Simulation summary

r2SCAN+rVV10 gives neutral Hf on the Cu site (HfCu) in KCuHfS3 (Cmcm) (36-site supercell, all Δμ = 0 relative to the elemental phases) a defect formation energy of 0.79 eV. SOGGA predicts that RbSc5Te2Se6 (Cm) has a mean electron mass of 0.80 m_e. LDA predicts that Ga2Al3PAs4 (R3m) (remark: doubtful: it includes the strain energy of another functional's geometry) has an energy of formation of -0.42 eV/atom. Experimentally, Ga0.25Al0.75N (alloy, wurtzite, P63mc) has a band gap of 5.25 eV (film, 300 K, deep-UV photoluminescence). r2SCAN+D3(BJ)-ATM gives As incorporated on the N sublattice (AsN) (site 4 of 4) in ordered Ga0.25Al0.75N (Cc) (substituted fraction x = 1/16) a theoretical widest gap near the Fermi level of 1.290 eV and a theoretical gap between filled and empty levels of 1.290 eV. r2SCAN+SOC predicts that a neutral Au vacancy defect (VAu) (site 2 of 3) in PtAu3 (C2/m) (32-atom supercell) has a density of states within about 0.4 eV of the Fermi level of 0.348 states/eV per atom. rSCAN gives a nanosheet of BiSbSeTe2 (R3m) (1-layer-thick film) (remark: doubtful) an ionization energy of 5.83 eV. HSE predicts that Mg5CdS6 (C2/m) has a shortest distance between two atoms of 2.559 Å. GGA-PBEsol predicts that the K3InBr4 (1 0 0) surface (I4/mmm) (6.5 Å thick layer) has an ionization energy of 4.59 eV. r2SCAN+SOC gives a neutral B vacancy defect (VB) in Ba2Ir2BGe2 (C2/m) (28-atom supercell) a density of states within about 0.4 eV of the Fermi level of 0.342 states/eV per atom. r²SCAN predicts that the PtAg3 (11-20) surface (R-3m) (4.2 Å thick layer) has a work function of 4.37 eV. GGA-PBEsol gives the Hf3ZrBi2P2 (11-20) surface (P3m1) (7.6 Å thick layer) a density of states within about 0.2 eV of the Fermi level of 0.603 states/eV per atom. r2SCAN+rVV10 gives neutral Se on the S site (Se_S) in MoVS2Se2 (P-6m2) (24-site supercell, all Δμ = 0 relative to the elemental phases) a defect formation energy of 0.36 eV. TM gives Fe incorporated on the Ge sublattice (FeGe) in α-cristobalite germanium dioxide (substituted fraction x = 1/8) a net spin moment of the cell of 4 μB and a largest spin moment on one atom of 3.074 μB. HISS predicts that AgBi2SbTe4 (I4/mmm) has a density of states within about 0.4 eV of the Fermi level of 0.371 states/eV per atom. HSE predicts that Pd substituting for Ag in Ba5Ag2Sn (Fmmm) (1 in 8) has a substitution energy of -0.89 eV. GGA-PBEsol predicts that the Cu5Sn (1 0 0) surface (Cmmm) (3.8 Å thick layer) has a work function of 4.37 eV.